DFT results

HSE06+BSE predicts that rhombohedral H4PbNCl3 (space group R3) has a refractive index n at 589 nm with electron-hole interaction of 2.264.

PET-MAD-S 1.6 (machine-learned potential) gives tetragonal AlBN2 (space group P-4m2) (under biaxial strain of +0.75% in the (110) plane) a volume of 8.1 A^3/atom.

PBEsol predicts that tetragonal Ga2GeSe (space group I-42d) has an orientationally averaged effective hole mass (harmonic average) of 0.064 m₀, a G_Hill of 32.14 GPa, a Hill-averaged Young's modulus of 81.21 GPa, a second-order elastic constant C11 of 85.30 GPa, a second-order elastic constant C12 of 44.86 GPa and a second-order elastic constant C13 of 41.51 GPa.

MACE-MPA-0 (machine-learned potential) predicts that YNiInSi2 (space group I-4m2) has a second-order elastic constant C44 of 20.38 GPa, a Poisson's ratio from the Hill-averaged bulk and shear moduli of 0.365, an isotropic aggregate VP of 4.853 km/s, a polycrystalline shear wave velocity of 2.234 km/s and a Debye temperature derived from elastic moduli of 287.3 K.

HSE06 predicts that cubic Nb2MoPt (space group Fm-3m) has a volume of 16.5 A^3/atom.

PET-OMAD-S (machine-learned potential) gives tetragonal aluminum monoxycarbide (space group I-42d) (+2% axial strain in the [100] direction) a κl,avg (300 K) of 37.37 W/m·K, a κL (⊥ c, 300 K) of 36.22 W/m·K, a lattice thermal conductivity κL along c at room temperature of 39.68 W/m·K and a mean phonon thermal conductivity κph at room temperature, excluding phonon-isotope scattering of 37.43 W/m·K.

HSE06 predicts that TaVB4 (space group P6/mmm) (remark: doubtful: it includes the strain energy of another functional's geometry) has an E_f of -0.76 eV atom⁻¹.

MS-PBEl predicts that tetragonal ZrTiPd2Cu2Al2 (space group P-4m2) has a volume of 15.1 A^3/atom.

r²SCAN gives orthorhombic SrInAlTe2Se2 (space group Pnc2) a density of 4.695 g/cm3, an average nearest-neighbour interatomic distance of 2.640 angstrom, an a of 6.795 angstrom, a lattice constant b of 8.204 angstrom, a unit-cell parameter c of 8.155 angstrom and a mean interatomic distance between tellurium and its 2 nearest neighbouring atoms of 2.717 angstrom.

LDA gives HfV4W (space group F-43m) (on the lattice of TiV4W) a density of states within about 0.2 eV of the Fermi energy of 1.437 states/eV per atom.

HSE12s predicts that orthorhombic Rh4GaAlSn2 (space group Pmmm) has a wavenumber of the lowest-lying optical phonon at the Brillouin zone centre (negative if imaginary) of 74.88 cm⁻¹.

GW (G0W0 from r²SCAN) gives rhombohedral CsRb2Au3P2 (space group R-3m) a calculated band gap of 1.93 eV.

HSEsol+SOC predicts that tetragonal ordered In0.75Ga0.25As (space group I-42m) (in the In3GaSb4 lattice) has a calculated band gap of 0.00 eV. As measured, unstrained In0.75Ga0.25As (alloy, F-43m) has a band gap of 0.57 eV (12 K, band-to-band photoluminescence peak).

r²SCAN+rVV10 gives trigonal VTiSn2C4 (space group P3m1) a volume of 14.1 A^3/atom.

M08-HX gives trigonal In7AlN4P4 (space group P3m1) a calculated lowest direct bandgap of 1.454 eV.

r²SCAN gives HfAu4Ag (space group C2/m) an E_f of -0.32 eV atom⁻¹.

PBEsol predicts that Nb2AlC (space group R-3m) has a volume of 14.6 A^3/atom.

r²SCANh predicts that cubic Ca5Mg3Si4 (space group P-43m) has a calculated band gap of 1.32 eV.

r²SCAN+D3(BJ) gives rhombohedral ordered BaGa0.5Al0.5 (space group R3m) a volume of 39.7 A^3/atom.

MACE-MPA-0 (machine-learned potential) gives β-tungsten (+0.5% axial strain in the [110] direction) an E_strain of 0.217 meV atom⁻¹ and a stress along the uniaxial loading direction (positive for tension) of 0.858 GPa.

HSE12s predicts that tetragonal tungsten semicarbide (space group I4/mcm) (remark: without LO-TO splitting) has a top zone-centre optical mode of 672 cm⁻¹.

M06-SX predicts that orthorhombic GaAlAsSb (space group Pmm2) has a calculated lowest direct bandgap of 1.039 eV.

MACE-MPA-0 (machine-learned potential) predicts that tetragonal ZrPd2Zn (space group I4/mmm) (remark: without LO-TO splitting) has a top zone-centre optical mode of 181 cm⁻¹.

HSE06 gives tetragonal Mg2CdZn2Te5 (space group I-4m2) a calculated lowest direct bandgap of 2.244 eV, an orientationally averaged effective hole mass (harmonic average) of 0.354 m₀, a G_Hill of 17.05 GPa, a Hill-averaged Young's modulus of 44.95 GPa, a second-order elastic constant C11 of 68.35 GPa and a second-order elastic constant C12 of 20.77 GPa.